[SCAN] Ba3 Ca1 Te4 in P2/c, #13: calculated widest gap near the Fermi level = 1.925 eV, calculated gap between filled and empty levels = 1.925 eV
[r2SCAN] Ga6P5As in P31m, Sn substituting for P (site 2 of 2), 1 in 15: calculated widest gap near the Fermi level = 1.116 eV, calculated gap between filled and empty levels = 0.000 eV
[HSE06] As1 Ba1 F1 Mg1 in P4/nmm, #129: calculated widest gap near the Fermi level = 2.226 eV, calculated gap between filled and empty levels = 2.226 eV
[HSEsol] Ba1 I6 Pb2 in R-3m, #166, I_{Pb}^0, 36-atom cell: calculated widest gap near the Fermi level = 0.680 eV, calculated gap between filled and empty levels = 0.643 eV, net spin moment of the cell = 1 μB, largest spin moment on one atom = 0.473 μB
[DD-r2SCANH] potassium tetrafluoroargentate (KAgF4) in I4/mcm, #140, V_{Ag}^0, 24-atom cell (remark: doubtful): calculated widest gap near the Fermi level = 3.253 eV
[AM05] K1 Na1 S1 in P4/nmm, #129: calculated widest gap near the Fermi level = 2.572 eV, calculated gap between filled and empty levels = 2.572 eV
[HSE06] Ge13 Si1 in R3, #146: calculated widest gap near the Fermi level = 0.860 eV, calculated gap between filled and empty levels = 0.860 eV
[MVS] Ca2 Ge1 S4 in Ama2, #40, Sn_{Ge}, 1 in 4: calculated widest gap near the Fermi level = 3.438 eV, calculated gap between filled and empty levels = 3.438 eV
[HSE06] Ga4N3As in Pm, neutral Ga-on-As antisite, 32-atom cell: calculated widest gap near the Fermi level = 1.061 eV, calculated gap between filled and empty levels = 1.061 eV
[r2SCAN] In4Al4As5Sb3 in Cm, S substituting for As (site 3 of 5), 1 in 10: calculated widest gap near the Fermi level = 0.339 eV, calculated gap between filled and empty levels = 0.000 eV
[DSH] calcium metastannate (CaSnO3) in R-3, #148, Zr_{Ca}, 1 in 8 (remark: doubtful): calculated widest gap near the Fermi level = 3.356 eV [experiment: undoped CaSnO3 (R-3): band gap = 4.4 eV (powder, optical absorption)]
[OFR2] distrontium silicate (Sr2SiO4) in Fddd, #70: calculated widest gap near the Fermi level = 4.068 eV, calculated gap between filled and empty levels = 4.068 eV
[M06-2X] Al2 Ga1 N6 Sc3 in P-3m1, #164, Al_{Ga}^0, 48-atom cell: calculated widest gap near the Fermi level = 4.904 eV, calculated gap between filled and empty levels = 4.904 eV
[DD-RSH-CAM] Mg1 Se4 Te1 Zn4 in Cm, #8: calculated widest gap near the Fermi level = 2.675 eV, calculated gap between filled and empty levels = 2.675 eV
[DD-RSH-CAM] moganite (silicon(IV) oxide): calculated widest gap near the Fermi level = 10.94 eV, calculated gap between filled and empty levels = 10.94 eV [experiment: SiO2 (α-quartz, P3121): band gap = 8.9 eV]
[HSE06] O7 P1 Sn2 Sr4 in Cm, #8, middle pair: calculated widest gap near the Fermi level = 1.337 eV, calculated gap between filled and empty levels = 1.337 eV
[HSE06] Ge1 O8 Zr3 in I-42m, #121, Ca_{Zr} (8-fold site), 1 in 6: calculated widest gap near the Fermi level = 4.066 eV, calculated gap between filled and empty levels = 0.748 eV, net spin moment of the cell = 2 μB, largest spin moment on one atom = 0.447 μB
[r2SCAN+D4] Cd2 Mg1 Te6 Zn3 in Pm, #6: calculated widest gap near the Fermi level = 1.478 eV, calculated gap between filled and empty levels = 1.478 eV
[HSE06] fergusonite YNbO4 in C2/c, Au substituting for Nb, 1 in 8: calculated widest gap near the Fermi level = 3.051 eV, calculated gap between filled and empty levels = 3.051 eV [experiment: undoped YNbO4 (monoclinic fergusonite, C2/c): band gap = 4.55 eV (powder, UV-vis diffuse reflectance)]
[r2SCAN] wolframite-type nickel tungsten oxide, H_{O} (next to 1 Ni and 2 W), 6.25% H (remark: not the ground state): calculated widest gap near the Fermi level = 1.588 eV, calculated gap between filled and empty levels = 0.000 eV [experiment: undoped NiWO4 (wolframite, P2/c): band gap = 2.97 eV]
[rev-vdW-DF2] Ca2 Cl1 Ge2 Hf2 O9 in P1, #1, far pair: calculated widest gap near the Fermi level = 2.023 eV, calculated gap between filled and empty levels = 2.023 eV
[r2SCAN] Al7 N4 P3 in Cm, #8, Se_{P} (site 3 of 3), 1 in 6: calculated widest gap near the Fermi level = 0.519 eV, calculated gap between filled and empty levels = 0.000 eV
[OFR2] S7 Se3 Sn4 Zr1 in P3m1, #156, S_{i}^0, 45-atom cell: calculated widest gap near the Fermi level = 0.661 eV, calculated gap between filled and empty levels = 0.661 eV
[PBEsol] Al1 In1 Mg1 O4 in Cm, #8, O_{i}^0, 28-atom cell: calculated widest gap near the Fermi level = 1.964 eV, calculated gap between filled and empty levels = 1.964 eV